First-principles data

Calculations on black arsenic (-1.5% [001] uniaxial strain) with PBE+D3(BJ) (remark: without LO-TO splitting) yield an ω_max(Γ) of 250 cm⁻¹. Experimentally, unstrained As (orthorhombic, black phosphorus type, Cmce) has a highest zone-centre phonon of 258 cm⁻¹ (Raman spectroscopy).
With PET-OMat-S (machine-learned potential), we obtain for beta-LiAl (space group Fd-3m) (remark: without LO-TO splitting) an ω_max(Γ) of 361 cm⁻¹.
With MACE-MPA-0 (machine-learned potential), we obtain for trigonal SrV2As2 (space group P-3m1) (remark: without LO-TO splitting) an ω_max(Γ) of 208 cm⁻¹.
Calculations on tetragonal ordered Hf0.5Zr0.5O2 (space group P-4m2) ((001)-plane biaxial strain: -3%) with DFT (PBEsol) (remark: without LO-TO splitting) yield an ω_max(Γ) of 718 cm⁻¹.
Calculations on B1 cadmium selenide (+3.6% [111] uniaxial strain) with DFT (PBEsol) (remark: without LO-TO splitting) yield an ω_max(Γ) of 105 cm⁻¹. When unstrained CdSe (wurtzite, P63mc) is measured, the zone-centre TO phonon is 166 cm⁻¹ (A1 (E parallel to c)).
With DFT (PBEsol), we obtain for wurtzite SiGe (space group P63mc) (+2.4% biaxial strain in the (10-10) plane, other dimensions held) (remark: without LO-TO splitting) an ω_max(Γ) of 392 cm⁻¹. Experiment gives Si0.5Ge0.5 (diamond-type random alloy, Fd-3m) a highest zone-centre phonon of 490 cm⁻¹ (film, 300 K, Raman scattering).
Calculations on CaF2-type nickel disilicide with GFN1-xTB (tight binding) (remark: without LO-TO splitting) yield an ω_max(Γ) of 188 cm⁻¹.
With PBE+D3(BJ), we obtain for rhombohedral Mo4Te3 (space group R-3m) (remark: without LO-TO splitting) an ω_max(Γ) of 305 cm⁻¹.
With DFT (PBE), we obtain for orthorhombic Ti2CdPb (space group Pmmm) ((001)-plane biaxial strain: -1.5%) (remark: without LO-TO splitting) an ω_max(Γ) of 224 cm⁻¹.
Calculations on trigonal Cu2Al3 (space group P-3m1) ((0001)-plane biaxial strain: -0.8%) with PET-OMat-S (machine-learned potential) (remark: without LO-TO splitting) yield an ω_max(Γ) of 345 cm⁻¹.
Calculations on In3GaS6 (space group R3) with MACE-MPA-0 (machine-learned potential) (remark: without LO-TO splitting) yield an ω_max(Γ) of 317 cm⁻¹.
Calculations on hexagonal tungsten carbide (WC) (space group P6_3mc) with DFT (PBEsol) (remark: without LO-TO splitting) yield an ω_max(Γ) of 727 cm⁻¹.
Calculations on wurtzite gallium arsenide (space group P6_3mc) (uniaxial ε_[0001] = +3.6%, ε_⊥ = 0) with GFN1-xTB (tight binding) (remark: without LO-TO splitting) yield an ω_max(Γ) of 208 cm⁻¹. In experiments on GaAs (P63mc), the highest zone-centre phonon is 267 cm⁻¹ (nanostructure, Raman scattering at room temperature).
With MACE-MPA-0 (machine-learned potential), we obtain for Al2B2N3P (space group Amm2) (remark: without LO-TO splitting) an ω_max(Γ) of 742 cm⁻¹.
With DFT-LDA, we obtain for cubic Mg3CTe (space group Pm-3m) (remark: without LO-TO splitting) an ω_max(Γ) of 533 cm⁻¹.
Calculations on Sc5GaN6 (space group P-3m1) with MACE-MPA-0 (machine-learned potential) (remark: without LO-TO splitting) yield an ω_max(Γ) of 637 cm⁻¹.